| Compound | Symmetry | System | Method | Result | lab value |
|---|---|---|---|---|---|
| Hf3ZrO8 | No. 38 | uniaxial [010] strain of -2.4% | PBEsol | computed band gap 4.30 eV | - |
| Ni2AlAs | No. 31 | - | PBE | lattice constant a 3.511 Å; lattice constant b 5.393 Å; lattice constant c 5.730 Å; density 6.712 g/cm³; mean distance to the nearest neighbour 2.370 Å; shortest distance from Al to its first shell of neighbours 2.393 Å | - |
| Hf2S3Se | No. 156 | biaxial ε_∥ = +3%, (0001) plane | PBE+D3(BJ) | computed smallest direct gap 1.379 eV | - |
| RhCo | P4/mmm | - | PBE | volume 12.7 Å³/atom | - |
| ZrHfS4 | P-4m2 | - | PBE | density 5.338 g/cm³; mean distance to the nearest neighbour 2.541 Å; lattice constant a 4.395 Å; lattice constant c 6.408 Å; mean distance from the S site to its 2 nearest neighbours 2.541 Å | - |
| fcc Al | - | - | LDA | elastic constant C44 38.80 GPa | C44 = 28 GPa (fcc, single crystal, 300 K, literature measurements) |
| BiNbTe4 | No. 11 | - | PBE | density of states within about 0.4 eV of the Fermi level 0.691 states/eV per atom | - |
| Rb4PtPdF12 | No. 166 | cell parameters taken from Cs4PtPdF12 | PBE0@PBE | computed band gap 4.55 eV | - |
| HfReS2Te2 | No. 44 | - | PET-MAD-S 1.6 (machine-learned potential) | energy of formation -0.81 eV/atom | - |
| Al2NBr | No. 187 | - | rVV10 | density of states within about 0.2 eV of the Fermi level 0.063 states/eV per atom | - |
| TaGeSi | No. 123 | - | PBEsol | density 10.27 g/cm³; mean distance to the nearest neighbour 2.708 Å; lattice constant a 3.312 Å; lattice constant c 8.307 Å; mean distance from the Ta site to its 10 nearest neighbours 2.729 Å | - |
| WSeS | - | sheet, +2.25% uniaxial strain along a shortest lattice vector | PBE | computed band gap 1.54 eV | - |